Pb2(VO)3(SeO3)5 in Pnma / BLYP (remark: it relaxed far from the starting structure) / unit-cell parameter a: 18.199 Å / cell length b: 11.045 Å / unit cell dimension c: 9.286 Å; vs experimental value: a = 17.013, b = 10.71, c = 9.059 Å (293 K, diffraction, on the paper's own axes)
demicheleite-(Br) (BiSBr) in Pnma / revPBE+D3 / unit-cell parameter a: 8.088 Å / cell length b: 4.048 Å / unit cell dimension c: 9.548 Å; vs experimental value: a = 8.02, b = 4.01, c = 9.7 Å (diffraction, on the paper's own axes)
monoclinic AgAuTe$_4$ in P2/c / hybrid DFT (HSE06) / unit-cell parameter a: 9.018 Å / cell length b: 4.657 Å / unit cell dimension c: 10.143 Å / interaxial angle β: 123.80 °; vs experimental value: b = 4.478 Å (X-ray structure refinement, on the paper's own axes)
tetragonal barium copper sulfur fluoride (BaCuSF) in P4/nmm / r2SCAN-L / unit-cell parameter a: 4.100 Å / unit cell dimension c: 9.046 Å; vs experimental value: a = 4.123, c = 9.033 Å
cotunnite-type strontium hydride / revPBE+D3 / unit-cell parameter a: 6.247 Å / cell length b: 3.813 Å / unit cell dimension c: 7.215 Å; vs experimental value: a = 6.382, b = 3.874, c = 7.322 Å (powder X-ray diffraction, on the paper's own axes)
tetragonal Mn$_3$Ta$_2$O$_8$ in I4$_1$/a / rev-vdW-DF2 / unit-cell parameter a: 11.241 Å / unit cell dimension c: 9.804 Å; vs experimental value: a = 11.213, c = 9.772 Å (100 K, diffraction)
tetragonal CsAuBr3 perovskite / PBE0 / unit-cell parameter a: 7.964 Å / unit cell dimension c: 11.709 Å; vs experimental value: a = 7.759, c = 11.308 Å (tetragonal distorted perovskite, powder X-ray diffraction)
rhombohedral Sn$_4$As$_3$ in R-3m / DFT-PBE / unit-cell parameter a: 4.150 Å / unit cell dimension c: 36.819 Å; vs experimental value: a = 4.09, c = 36.06 Å (laitakarite type)
orthorhombic GdScS$_3$ in Pnma / BLYP / unit-cell parameter a: 7.125 Å / cell length b: 9.754 Å / unit cell dimension c: 6.574 Å; vs experimental value: a = 7.036, b = 9.457, c = 6.383 Å (diffraction, on the paper's own axes)
Rh2TiSn in I4/mmm / hybrid DFT (HSE06) / unit-cell parameter a: 4.107 Å / unit cell dimension c: 7.267 Å
rock-salt LiCl in Fm-3m / r2SCAN+rVV10 / unit-cell parameter a: 5.080 Å; vs experimental value: a = 5.14 Å (298 K)
Hf2InC MAX phase in P63/mmc / B3LYP / unit-cell parameter a: 3.353 Å / unit cell dimension c: 14.887 Å; vs experimental value: a = 3.3, c = 14.73 Å (MAX phase)
α-As2Te3 in C2/m / PBE0 / unit-cell parameter a: 15.030 Å / cell length b: 3.994 Å / unit cell dimension c: 10.173 Å / interaxial angle β: 93.89 °; vs experimental value: a = 14.337, b = 4.015, c = 9.887 Å (powder diffraction, on the paper's own axes)
monoclinic K$_3$Ta$_2$AsS$_{11}$ in Cc / HSEsol / unit-cell parameter a: 14.256 Å / cell length b: 12.583 Å / unit cell dimension c: 9.460 Å / interaxial angle β: 99.54 °
hexagonal Th$_7$Rh$_3$ in P6$_3$mc / DFT-PBE / unit-cell parameter a: 10.030 Å / unit cell dimension c: 6.298 Å; vs experimental value: a = 10.028, c = 6.293 Å (diffraction)
CoTiO3 in R-3 / rev-vdW-DF2 / unit-cell parameter a: 5.027 Å / unit cell dimension c: 13.900 Å; vs experimental value: a = 5.066, c = 13.918 Å (ilmenite type, 298 K, X-ray diffraction)
In4Se3 in Pnnm / BLYP (remark: it relaxed far from the starting structure) / unit-cell parameter a: 13.039 Å / cell length b: 17.144 Å / unit cell dimension c: 4.245 Å; vs experimental value: a = 12.308 Å (single crystal, single-crystal X-ray diffraction, on the paper's own axes)
orthorhombic Cs$_3$Cu$_2$I$_5$ in Pnma / RPBE (remark: it relaxed far from the starting structure) / unit-cell parameter a: 11.028 Å / cell length b: 12.151 Å / unit cell dimension c: 15.803 Å; vs experimental value: a = 10.174, b = 11.653, c = 14.362 Å (diffraction, on the paper's own axes)
hexagonal Y$_5$Sn$_3$ in P6$_3$/mcm / DFT (LDA) / unit-cell parameter a: 8.780 Å / unit cell dimension c: 6.411 Å; vs experimental value: a = 8.902, c = 6.536 Å (precipitate in Ti alloy)
tetragonal neodymium tetraboride (NdB$_4$) in P4/mbm / DFT-PBE / unit-cell parameter a: 7.233 Å / unit cell dimension c: 4.119 Å; vs experimental value: a = 7.219, c = 4.102 Å (tetragonal)
hexagonal Mo$_5$Ge$_3$ in P6$_3$/mcm / PBE0 / unit-cell parameter a: 7.410 Å / unit cell dimension c: 5.066 Å
hauerite (manganese disulfide) / DFT-PBE / unit-cell parameter a: 5.995 Å; vs experimental value: a = 6.11 Å (pyrite)
Na2B8O13 in P21/c / optB86b-vdW / unit-cell parameter a: 8.348 Å / cell length b: 17.787 Å / unit cell dimension c: 6.508 Å / interaxial angle β: 97.92 °
Cu3N in Pm-3m / r2SCAN+D3 / unit-cell parameter a: 3.768 Å; vs experimental value: a = 3.81 Å (D0_9)